First-principles data

In experiments on unstrained Ir2ZnB2 (I4/mmm), the volume is 11.08 Å³/atom (diffraction). DFT (PBE) gives Ir2ZnB2 (I4/mmm) (-1.2% biaxial strain in the (001) plane) a volume of 11 Å³/atom.

DFT (PBEsol) gives Cu2CdSnO4 (P-3m1) (-0.5% biaxial strain in the (10-10) plane) (remark: doubtful) a net moment of 0.1 μB/atom.

DFT-LDA gives InBeP (P4/nmm) a density of states within about 0.2 eV of the Fermi level of 0.220 states/eV per atom.

DFT (PBEsol) gives AgAlTe2O8 (P2/c) (on the lattice of AgAlW2O8) a density of states within about 0.4 eV of the Fermi level of 0.205 states/eV per atom.